Q: What does DFT-r2SCAN give for α-HgS?
A: The calculated band-gap energy is 1.87 eV.
When it is measured, the band gap is 2.1 eV (cinnabar (alpha), direct).

Q: What does DFT-PBEsol give for wurtzite InP (remark: without LO-TO splitting)?
A: The highest-frequency Γ mode without LO–TO splitting is 326 cm-1.
In the lab, InP (F-43m) shows a highest zone-centre phonon of 304 cm⁻¹ (at room temperature, by Raman scattering, on a single crystal).

Task: estimate the HSEsol result for CuBiSbCl (P3m1, No. 156).
Answer: calculated direct band gap 1.353 eV

Q: What does DFT-PBE give for Mn2STe (Pm, No. 6) (under uniaxial strain of +1.5% in the [100] direction, other dimensions fixed)?
A: The CBM effective mass is 1.79 m0.

Q: What does DFT-r2SCAN give for alpha-Sn (Fd-3m, No. 227) (remark: without LO-TO splitting)?
A: The highest-frequency Γ mode without LO–TO splitting is 189 cm-1.
In experiments on Sn (alpha-Sn, diamond structure, Fd-3m), the highest zone-centre phonon is 197 cm⁻¹ (film, Raman spectroscopy).

Task: estimate the DFT-PBE result for a 2D form of GaTe (in-plane εxx = εyy = -1%).
Answer: valence band maximum below the vacuum level 5.29 eV

Q: What does DFT-PBEsol give for BiScAl2O6 (I-42m, No. 121)?
A: The CBM effective mass is 0.31 m0.

Task: estimate the DFT-PBE result for LuTaO4 (P2/c, No. 13) (-0.75% [100] uniaxial strain) (remark: doubtful: this method may have relaxed the cell to another structure than the given one).
Answer: a-axis lattice constant 4.969 Å, cell length b 5.782 Å, c 5.261 Å, mass density 9.241 g cm⁻³, average distance from each atom to its closest neighbor 1.982 Å and d_min(O–first shell) 1.901 Å
Experiment gives LuTaO4 (M'-type fergusonite, P2/a, P2/c) a = 5.237, b = 5.424, c = 5.058 Å (ceramic, P2/a setting, powder XRD, on the paper's own axes). Experiment gives unstrained LuTaO4 (phase not stated) a density of 9.75 g/cm³.